First-principles data

r2SCAN+U predicts that KTl₂UI₆ (potassium thallium uranium iodide) (space group R3, #146) has a magnetic moment of 0.30 μB per atom.

r²SCAN gives barringerite (Fe₂P) a magnetic moment of 1.05 μB per atom. Experimentally, it has a net moment of 0.98 μB/atom (by magnetisation measurements, on a single crystal).

r2SCAN+U predicts that La₂MnSnO₆ (lanthanum manganese tin oxide) (space group R-3, #148) has a magnetic moment of 0.00 μB per atom.

r²SCAN gives the Fe-Pt compound Fe₁₃Pt₃ (space group Amm2, #38) a magnetic moment of 2.40 μB per atom.

r²SCAN predicts that CeNiGe (space group P63/mmc) has a magnetic moment of 0.00 μB per atom.

r2SCAN+U predicts that EuFeP₂O₇ (space group P-1, #2) has a magnetic moment of 0.27 μB per atom.

r²SCAN gives ZrCrAl5 (space group P4/mmm) a magnetic moment of 0.36 μB per atom.

r2SCAN+U gives CeBi₂O₄Te (space group P4/mmm, #123) a magnetic moment of 0.01 μB per atom.

r²SCAN gives GdTaC₂ (gadolinium tantalum carbide) (space group R-3m, #166) a magnetic moment of 0.00 μB per atom.

r2SCAN+U predicts that Li₃WF₇ (lithium tungsten fluoride) (space group R3m, #160) has a magnetic moment of 0.18 μB per atom.

r²SCAN gives TiPtSi (titanium platinum silicide) (space group P-62m, #189) a magnetic moment of 0.00 μB per atom.

r²SCAN predicts that the Zr-Co-Pt compound ZrCoPt₂ (space group P4/mmm, #123) has a magnetic moment of 0.00 μB per atom.